Calculated properties

Compound	Space group	System	Theory	Remark	Result	observed
Ge1 Si1	Cm	(010)-plane biaxial strain: -1.6%	HSE	-	theoretical band gap 0.91 eV	Si0.5Ge0.5 (alloy, amorphous): optical gap 1.45 eV (film, hydrogenated a-Si,Ge:H, about 50 at.% Ge, glow discharge, Tauc plot)
Au1 Ba1 Gd1 Se3	Cmcm	-	PBE+U	-	largest spin moment on one atom 6.870 μB	-
LiMnO2	Fddd	-	PBE+U	-	energy of formation -2.17 eV per atom	LiMnO2 (Pmmn): formation enthalpy -839.4 kJ/mol, or -2.175 eV/atom (powder, 300 K)
Mo1 Nb2 O8 V1	Pm	-	GGA-PBEsol	doubtful	largest spin moment on one atom 1.360 μB	-
SiSn	Cm	-	r²SCAN	without LO-TO splitting	top optical phonon 421 cm⁻¹	-
anatase-type ZrO2	-	-	HSE03	-	theoretical smallest direct gap 5.555 eV	ZrO2 (monoclinic, P21/c): smallest direct gap 5.3 eV (electron energy loss spectroscopy)
Nb4N	Pm-3m	-	revTPSS	doubtful: it includes the strain energy of another functional's geometry	energy of formation -0.43 eV per atom	-
Ge1 O4 Si1	P2_12_12	(100)-plane biaxial strain: +2.4%	GGA-PBEsol	without LO-TO splitting	top optical phonon 805 cm⁻¹	-